compound	symmetry	case	theory	remark	result	expt.
ZrGe	Pnma	-	PBEsol	-	density of states within about 0.4 eV of the Fermi level 0.312 states/eV per atom; highest zone-centre vibration of the computed cell 262.9 cm⁻¹	-
ScBiO3	R-3	-	r2SCAN	-	volume 14 Å³ per atom	ScBiO3 (C2): volume 13.73 Å³/atom (diffraction)
hexagonal GeO2	-	-	PET-OMAD-S (machine-learned potential)	without LO-TO splitting	highest zone-center phonon frequency 898 cm⁻¹	highest zone-centre phonon 960 cm⁻¹ (Raman)
kawazulite (Te2Bi2Se)	-	-	rev-vdW-DF2	-	lowest optical phonon at the zone centre (negative if imaginary) 37.96 cm⁻¹	-
AlSc3Ru2	P4/mmm	-	AM05	-	density of states within about 0.2 eV of the Fermi level 0.503 states/eV per atom	-
La4Rh4AgAu	C2/m	-	HISS	-	volume 24 Å³ per atom	-
Mg2Cd3ZnSe6	C222	-	LDA	-	hole mass (harmonic mean over directions) 0.244 m_e	-
Li3Zn	Fm-3m	-	rMS-RPBEl	-	volume 17 Å³ per atom	-
Sn2SiN4	P21/m	-	PBEsol	-	hole mass (harmonic mean over directions) 1.644 m_e; shear modulus (Hill average) 44.79 GPa; Young's modulus (Hill average) 122.4 GPa; highest zone-centre vibration of the computed cell 930.3 cm⁻¹; energy of mixing from Si3N4 and Sn3N4 in the P63/m structure 80.98 meV/atom; Poisson's ratio (Hill average) 0.366	-
CdZn2HgSeTe3	Cm	(001) plane strained biaxially by +2%, remaining dimensions unchanged	HSE06	without LO-TO splitting	highest zone-center phonon frequency 168 cm⁻¹	-
LaVO4	P4/nbm	under 3 GPa	PBEsol	-	volume 13 Å³ per atom	LaVO4 (P21/c) at ambient pressure: volume 13.90 Å³/atom (293 K, diffraction)
SrAgIrGe2	I-4m2	-	PBEsol	-	density of states within about 0.2 eV of the Fermi level 0.535 states/eV per atom; shear modulus (Hill average) 34.32 GPa; Young's modulus (Hill average) 91.37 GPa; elastic constant C11 147.3 GPa; elastic constant C12 51.64 GPa; elastic constant C13 71.09 GPa	-
V2MoFe	Fm-3m	-	MACE-MPA-0 (machine-learned potential)	-	bulk modulus 273 GPa	-
SiSn	P-6m2	at 1 GPa	r2SCAN	-	volume 27 Å³ per atom	-
Ba2N2H	C2/c	-	HSE06	-	lowest optical phonon at the zone centre (negative if imaginary) 65.13 cm⁻¹	-
SnGe2C	R3m	-2% biaxial strain in the (0001) plane	HSE06	-	calculated band gap 0.0 eV	-
defect chalcopyrite CdAl2Te4	I-4	-	PBEsol	-	lowest optical phonon at the zone centre (negative if imaginary) 50.99 cm⁻¹; mean electronic relative permittivity 8.432; long-wavelength refractive index (mean over directions) 2.904; birefringence (extraordinary less ordinary index) -0.004	-
In4Se5S	Cm	+2.4% uniaxial strain along [010]	LDA	-	volume 24 Å³ per atom	-
SnSi3	P-4m2	at 1 GPa	HSE06	-	calculated band gap 0.7 eV	-
LaCuC2	Amm2	-	PET-OMat-S (machine-learned potential)	-	lowest optical phonon at the zone centre (negative if imaginary) 135.8 cm⁻¹	-
211 MAX phase Ta2AlC	-	-	LDA	-	density of states within about 0.2 eV of the Fermi level 0.348 states/eV per atom	-
Cs4SSe	P4/mmm	-	PET-OMat-S (machine-learned potential)	-	shear modulus (Hill average) 5.74 GPa; Young's modulus (Hill average) 14.99 GPa; elastic constant C11 19.32 GPa; elastic constant C12 11.44 GPa; elastic constant C13 7.58 GPa; elastic constant C33 24.47 GPa	-
TaVGe	Fmmm	-	PBEsol	-	lowest optical phonon at the zone centre (negative if imaginary) 92.39 cm⁻¹; electron-phonon coupling constant λ 0.826; electrons' mean free path at 300 K 1.756 nm	-
Ni2CuSi	I4/mmm	-	SCAN	-	density of states within about 0.2 eV of the Fermi level 0.496 states/eV per atom; mean Fermi velocity 5.322 10⁵ m/s	-